Simulation summary

| Crystal | Symmetry | System | Functional | Remark | Result | measured |
|---|---|---|---|---|---|---|
| orthorhombic Pu | #70 | +1.2% biaxial strain parallel to (010) | PBEsol | - | calculated band gap 0.0 eV | unstrained Pu (γ, orthorhombic, Fddd): band gap 0 eV (metallic, no gap) |
| tetragonal Pb₄SSeTe₂ | #99 | - | r2SCAN | - | energy relative to the P4/mmm ordering -21.09 meV per atom | - |
| C8Br8O2Te2 | P-1 | - | TM | doubtful | directionally averaged hole effective mass (harmonic mean) 4.477 m_e | - |
| hexagonal TiPdGe | #189 | uniaxial strain ε = +1% along [1-100] | r2SCAN | - | cell volume per atom 16 Å3/atom | unstrained TiPdGe (P-62m): volume 15.52 Å³/atom (293 K, diffraction) |
| MoCrIr6 | P4/mmm | -1.5% uniaxial strain along [100] | r2SCAN | - | N(E) within ~0.2 eV of EF 0.593 states/eV per atom; electron spin polarization in an energy window around EF 44.34 %; maximum spin magnetic moment on a single atom 2.818 Bohr magnetons | - |
| tetragonal Gd₂BiO₂ | #139 | +1% biaxial strain parallel to (001) | r2SCAN | - | total magnetic moment per atom 2.8 μB per atom | - |
| W2S3Te | - | sheet | LDA | doubtful | EA 4.4 eV | - |
| orthorhombic Ta₃ZnN | #63 | under 2 GPa pressure | PBEsol | - | N(E) within ~0.2 eV of EF 0.398 states/eV per atom | - |
| InAl5As4Bi2 | P3m1 | - | PET-OMAD-S (machine-learned potential) | - | lowest zone-center optical phonon frequency (negative if imaginary) 20.59 cm^-1 | - |
| orthorhombic VSi₂C₃ | #36 | ordered, space group Cmc21, 56% unlike pairs | MN15-L | - | N(E) within ~0.4 eV of EF 0.307 states/eV per atom; electron spin polarization in an energy window around EF 99.99 %; maximum spin magnetic moment on a single atom 1.084 Bohr magnetons | - |
| rhombohedral Sc₂SeTe₂ | #166 | +1.6% biaxial strain parallel to (0001) | r²SCAN+rVV10 | - | cell parameter a 4.059 Å; c-axis length 29.53 Å; crystallographic density Dx 5.013 g/cm3; average nearest-neighbor distance ⟨dNN⟩ 2.840 Å; minimum first-shell distance around Sc 2.828 Å; first-shell Sc bond distance (max.) 2.888 Å | - |
| rhombohedral TaTiC | #160 | - | r2SCAN | - | N(E) within ~0.4 eV of EF 0.606 states/eV per atom | - |
| triclinic C₂₈H₃₀O₂S₂ | #2 | - | DD-RSH-CAM | - | calculated lowest direct band-gap energy E_dir 2.743 eV | - |
| BaPt2P | I41/amd | - | r2SCAN | - | N(E) within ~0.2 eV of EF 0.310 states/eV per atom | - |
| rhombohedral EuPtAl₂ | #166 | - | PBEsol | - | heat of formation -0.8 eV per atom | - |
| monoclinic HfNb₃Pt₄Si₄ | #6 | - | MS0 | doubtful: it includes the strain energy of another functional's geometry | heat of formation -0.9 eV per atom | - |
| trigonal Al₄N₂AsSb | #156 | under 15 GPa pressure | PET-OMat-S (machine-learned potential) | - | cell volume per atom 14 Å3/atom | - |
| monoclinic Sc₂GeO₅ | #15 | - | AM05 | - | electron effective mass m* 1.08 m_e | - |
| anti-ReO3-type Na₃N | - | - | r2SCAN | - | N(E) within ~0.2 eV of EF 0.671 states/eV per atom; avg. Fermi velocity vF 1.233 10⁵ m/s | - |
| beta-MoB | - | uniaxial strain ε = +1.6% along [010] | r²SCAN+D3(BJ)-ATM | doubtful: the k-mesh, or the interpolation on it, may be too coarse | N(E) within ~0.2 eV of EF 0.442 states/eV per atom; avg. Fermi velocity vF 5.967 10⁵ m/s | - |
| rhombohedral Bi₂Sb₂Te₃ | #166 | - | rVV10 | - | bulk modulus 36 GPa | - |
| cubic MoAlF₆ | #225 | - | r2SCAN | - | cell parameter a 7.697 Å; crystallographic density Dx 3.452 g/cm3; average nearest-neighbor distance ⟨dNN⟩ 1.830 Å | - |
| orthorhombic Ag₂SnSe₃ | #36 | -1.5% biaxial strain parallel to (001) | PET-OMAD-S (machine-learned potential) | - | E_strained − E_unstrained 2.443 meV per atom; average of the two in-plane principal stresses (tension taken as positive) -0.980 GPa | - |
| tetragonal Mg₂ScAg | #139 | - | PET-OMat-S (machine-learned potential) | - | heat of formation -0.2 eV per atom | - |